DFT results

compound & symmetry & theory & V/N [Å³ per atom] & lab value \\
\hline
o-hafnium dioxide & Pca2$_{1}$, No. 29 & r2SCAN meta-GGA & 11.1 & HfO2 (P21/c): volume 11.53 Å³/atom (diffraction) \\
Ag2SnSeS2 & Cmc21 & r2SCAN+rVV10 & 25.1 & - \\